Calculated properties

Crystal; Symmetry; Case; measured; Method; Remark; Result
In3GaO6; R3; -; -; DFT (PBEsol); -; CBM effective mass 0.16 m0
orthorhombic ZnSiN2; Pna21; +1.5% uniaxial strain along [100], other dimensions held; -; optB88-vdW; -; "harmonic mean of the directional hole effective masses 1.171 m0; E_strain 2.425 meV/atom; uniaxial stress (tension positive) 5.223 GPa"
SnSi2Ge3; Imm2; under uniaxial strain of -3% in the [010] direction; -; SevenNet-l3i5 (machine-learned potential); without LO-TO splitting; highest phonon wavenumber at q = 0 (without LO–TO splitting) 354 cm^-1
InGaAl2P4; P-42m; uniaxial ε_[001] = -3.6%, ε⊥ = 0; -; GFN1-xTB (tight binding); -; "E_strain 9.429 meV/atom; uniaxial stress (tension positive) -3.730 GPa"
TiSiO4; P321; -; -; DFT-LDA; -; mean atomic volume 18.4 Å^3/atom
MgTe; F-43m; -; band gap = 3.6 eV; HSEsol; -; calculated band gap Eg 2.99 eV
PbSe; -; two-dimensional (2D) nanosheet, in-plane strain: +4.8%, biaxial; -; DFT (PBEsol); without LO-TO splitting; highest phonon wavenumber at q = 0 (without LO–TO splitting) 186 cm^-1
Fe2CoNiB4; Pm; -; -; r2SCAN meta-GGA; -; "density of states within about 0.2 eV of the Fermi energy 0.380 states/eV per atom; spin polarisation in the vicinity of the Fermi level -39.74 %; maximum local spin moment 1.159 μ_B"
InMnHfF7; Cmcm; -; -; PBE+U; -; E_f -3.39 eV atom⁻¹
nitratine (NaNO3); R-3c; +1.5% biaxial strain in the (0001) plane; -; PET-OMAD-S (machine-learned potential); -; "E_strain 1.071 meV/atom; avg. in-plane stress (+ = tension) 0.893 GPa"
InGaAlN3; Imm2; -; -; r2SCAN+D3(BJ); -; harmonic mean of the directional hole effective masses 0.422 m0
Sc2InYN4; P4/mmm; -; -; DFT (PBE); -; E_f -1.23 eV atom⁻¹
InGa2N3; Cm; +1.5% biaxial strain in the (001) plane; -; DFT (PBEsol); -; mean atomic volume 12.9 Å^3/atom
α-Si3N4; P31c; -; optical gap = 5.6 eV (powder, diffuse reflectance edge); HSE06@PBE; -; calculated band gap Eg 6.09 eV
Pd3Cu3Sn2; R-3m; -; -; DFT (PBEsol); -; density of states within about 0.2 eV of the Fermi energy 0.355 states/eV per atom
NbTiN2; P-6m2; -; -; DFT (PBEsol); -; frequency of the lowest Γ-point optical mode (negative values denote imaginary frequencies) 204.3 cm^-1
Ti2CoNi3Si6; Amm2; -; -; RPBE; -; density of states within about 0.4 eV of the Fermi energy 0.335 states/eV per atom
SnSSe; C2/m; -; -; PBE+D3(BJ); -; "ρ_calc 5.270 g/cc; average nearest-neighbor distance ⟨dNN⟩ 2.630 Å; lattice parameter along the a axis 24.58 Å; unit-cell parameter b 3.760 Å; cell parameter along the c axis 6.491 Å; lattice parameter β (conventional cell) 105.1 degrees"
ordered In0.5Al0.5N; P3m1; under uniaxial strain of +3% in the [0001] direction; In0.5Al0.5N (alloy, wurtzite, P63mc): optical gap = 2.56 eV (film, sputtered on sapphire, degenerate n-type 10^20-10^21 cm-3, Burstein-Moss shifted); GW (G0W0@PBEsol); -; calculated band gap Eg 1.41 eV
Zr2HfCN2; I4/mmm; -; -; MACE-MPA-0 (machine-learned potential); without LO-TO splitting; highest phonon wavenumber at q = 0 (without LO–TO splitting) 554 cm^-1
SnGeSi2O8; Pm; biaxially strained by +1% in the (001) plane; -; rigid-ion Morse (force field); -; "E_strain 2.517 meV/atom; avg. in-plane stress (+ = tension) 4.238 GPa"
GeSnO4; P21/c; +1.6% biaxial strain in the (001) plane; -; r2SCAN meta-GGA; -; mean atomic volume 10.8 Å^3/atom
AuInSeTe; R3m; under uniaxial strain of +1.6% in the [0001] direction; -; rVV10; -; "density of states within about 0.2 eV of the Fermi energy 0.247 states/eV per atom; mean Fermi velocity ⟨vF⟩ 4.326 10⁵ m/s"
ordered NiGe0.5Si0.5; Pmc21; under uniaxial strain of -1.2% in the [100] direction; -; r2SCAN meta-GGA; doubtful: it includes the strain energy of another functional's geometry; E_strain 0.496 meV/atom